Simulation summary

PtB (space group Fmmm); PBEsol; volume per atom 13.6 Å³/atom [measured: PtB (P63/mmc): volume 9.91 Å³/atom (diffraction)]
ordered Ti5Si0.5Ge0.5 (space group C2/m); PBEsol; volume per atom 15.8 Å³/atom